Computed values

Nb6IrAu (Pm-3) / PET-OMat-S (machine-learned potential) / volume: 17.7 Å3/atom
Sc2Rh4InAl (P4/mmm) / BEEF-vdW / volume: 16.1 Å3/atom
BaSrPbF6 (Imm2) / GGA-PBEsol / volume: 17.5 Å3/atom
Ti2AlO5 (Cmcm) / GGA-PBEsol / volume: 10.7 Å3/atom
CePtIn (P-62m) / GGA-PBEsol / volume: 21.9 Å3/atom
Sc5NiAg4 (P4/mmm) / GGA-PBEsol / volume: 18.5 Å3/atom
indium metal (I4/mmm) / r2SCAN-L / volume: 27.3 Å3/atom; vs lab value: volume = 25.49 Å³/atom (diffraction)
TiVN (P3m1) / r²SCAN / volume: 11.3 Å3/atom
NbRh (P2/m) / MACE-MPA-0 (machine-learned potential) / volume: 16.1 Å3/atom; vs lab value: NbRh (P4/mmm): volume = 15.38 Å³/atom (diffraction)
WMo3P6SbAs (Cm) / PET-OMAD-S (machine-learned potential) / volume: 15.5 Å3/atom
MoW3S6 (Pm) / r²SCAN / volume: 16.7 Å3/atom
Cd4SiGe3P4As4 (P1) / HSE / volume: 23.5 Å3/atom
monostrontium ruthenate (Imma) / SCAN (remark: doubtful) / volume: 12.0 Å3/atom; vs lab value: SrRuO3 (Pnma): volume = 12.08 Å³/atom (diffraction)
NpOs2Si2 (I4/mmm) / r²SCAN / volume: 16.9 Å3/atom
Zn3HgS2Se2 (C2) / MACE-MPA-0 (machine-learned potential) / volume: 23.5 Å3/atom
CdZn2S2Se (R3m) / Stillinger-Weber (force field) / volume: 22.2 Å3/atom